DFT results

According to SOGGA11, Ti₃S₄Se₂ (space group #156) (remark: doubtful: it includes the strain energy of another functional's geometry) has a formation energy per atom of -1.17 eV/atom.

At the PBEsol level, ZrAgGa₂ (space group #123) shows a formation energy per atom of -0.45 eV/atom.

According to PBEsol+D3, Ba₄BiTe₂Br (space group #139) has a formation energy per atom of -1.78 eV/atom.

According to PBEsol, Sc₂Ti₃N₄ (space group #164) has a formation energy per atom of -1.82 eV/atom.

According to PBEsol, MnFe₅Al₃ (space group #42) (remark: doubtful) has a formation energy per atom of -0.24 eV/atom.

According to HSE06, NaLi₃Be₂Te₄ (space group #8) has a formation energy per atom of -0.80 eV/atom.

According to PBEsol, potassium monouranate (K₂UO₄) (space group #139) has a formation energy per atom of -2.66 eV/atom. Measurements on K2UO4 (I4/mmm) find a formation enthalpy of -1921 kJ/mol (298.15 K, National Bureau of Standards evaluation of thermochemical measurements).

At the SevenNet-0 (machine-learned potential) level, MgHg2Be3S6 (space group Cm) shows a formation energy per atom of -0.73 eV/atom.

At the HSE06 level, Ti4Mo3Pt (space group Pmmm) (remark: doubtful: it includes the strain energy of another functional's geometry) shows a formation energy per atom of -0.34 eV/atom.

According to LDA, HfZn₅ (space group #65) (remark: doubtful: it includes the strain energy of another functional's geometry) has a formation energy per atom of -0.12 eV/atom.

At the r2SCAN+rVV10 level, CuNi5B6 (space group Cm) shows a formation energy per atom of -0.01 eV/atom.

According to PBEsol, LiAgAl₂Te₄ (space group #82) has a formation energy per atom of -0.48 eV/atom.

At the PBEsol level, CdBeSSe (space group #156) shows a formation energy per atom of -0.64 eV/atom.

At the PBEsol level, NaSnH (space group #40) shows a formation energy per atom of -0.10 eV/atom.

At the PBEsol+D3 level, LuBi₂O₄Cl (space group #123) (remark: doubtful: it includes the strain energy of another functional's geometry) shows a formation energy per atom of -2.12 eV/atom.

At the PBEsol level, Rh4As4SO3 (space group Cm) shows a formation energy per atom of -0.73 eV/atom.

According to PBEsol, LuScNb2O8 (space group I-4m2) has a formation energy per atom of -3.02 eV/atom.

At the PBEsol level, niobium disilicide (NbSi₂) (space group #63) shows a formation energy per atom of -0.50 eV/atom. In experiments on NbSi2 (P6222), the formation enthalpy is -0.464 eV/atom (298 K).

According to r²SCAN, HfZrSe₄ (space group #12) (remark: doubtful: it includes the strain energy of another functional's geometry) has a formation energy per atom of -1.56 eV/atom.

At the r2SCAN-L level, Ti₂Fe₃P₂ (space group #160) shows a formation energy per atom of -0.63 eV/atom.

According to SevenNet-0 (machine-learned potential), Ba₃Y (space group #187) has a formation energy per atom of 0.12 eV/atom.

At the PBEsol level, CsGeSb (space group #156) shows a formation energy per atom of -0.26 eV/atom.

At the LDA level, Nb2NiAl3 (space group R-3m) shows a formation energy per atom of -0.52 eV/atom.

At the r²SCAN level, PrNiC2 (space group Amm2) shows a formation energy per atom of -0.51 eV/atom.

According to PET-MAD-S 1.6+D3(BJ) (machine-learned potential), Ca₃Zn₃BiSb₂H₃ (space group #146) has a formation energy per atom of -0.62 eV/atom.

At the PBEsol level, FeNbF₆ (space group #225) shows a formation energy per atom of -2.58 eV/atom.

At the WC level, LiNbO3-type zinc metatitanate (space group #161) (remark: doubtful: it includes the strain energy of another functional's geometry) shows a formation energy per atom of -2.42 eV/atom. Experiment gives ZnTiO3 (R-3) a formation enthalpy of -309.1 kcal/mol (298 K).

At the r2SCAN+D3(BJ)-ATM level, CsRbLi₂S₂ (space group #99) shows a formation energy per atom of -1.46 eV/atom.

According to AM05, Ba₄N₂HI (space group #166) has a formation energy per atom of -1.00 eV/atom.

According to PBEsol, Ra3Sr3S2O4 (space group P-1) has a formation energy per atom of -2.29 eV/atom.

According to r²SCAN, Sn₂Sb₂Te₃Se₂ (space group #8) has a formation energy per atom of -0.19 eV/atom.

According to PBEsol, Y2Ag2Te (space group P-6m2) has a formation energy per atom of -0.63 eV/atom.